Simulation summary

Calculations on Ni4MgS6 (R-3, No. 148) with DFT-PBEsol yield a lattice constant a of 5.816 Å, a lattice constant c of 16.00 Å, a density of 4.799 g/cm³, a mean distance to the nearest neighbour of 2.298 Å and a shortest distance between two atoms of 2.278 Å. Calculations on PTO (R3m, No. 160) with DFT-PBEsol yield a lattice constant a of 5.561 Å, a density of 8.174 g/cm³, a mean distance to the nearest neighbour of 1.996 Å and a mean distance from Pb to its 12 nearest neighbours of 2.807 Å. Experiment gives PbTiO3 (P4mm) a density of 7.9 g/cm³ (single crystal). Calculations on Cr at the Mo position (CrMo) in MoSeTe (P6_3mc, No. 186) (25% Cr) with rev-vdW-DF2 (remark: doubtful) yield a lattice constant a of 3.400 Å, a lattice constant c of 13.41 Å, a mean distance from the doped site to its 6 nearest neighbours of 2.548 Å and a change in volume per atom of -1.782 %. With DFT-PBE, we obtain for lithium fluoride a lattice constant a of 4.059 Å, a density of 2.576 g/cm³, a mean distance to the nearest neighbour of 2.030 Å and a mean distance from Li to its 6 nearest neighbours of 2.030 Å. As measured, it has a = 4.02 Å (X-ray diffraction) and a density of 2.64 g/cm³ (cubic, 298 K).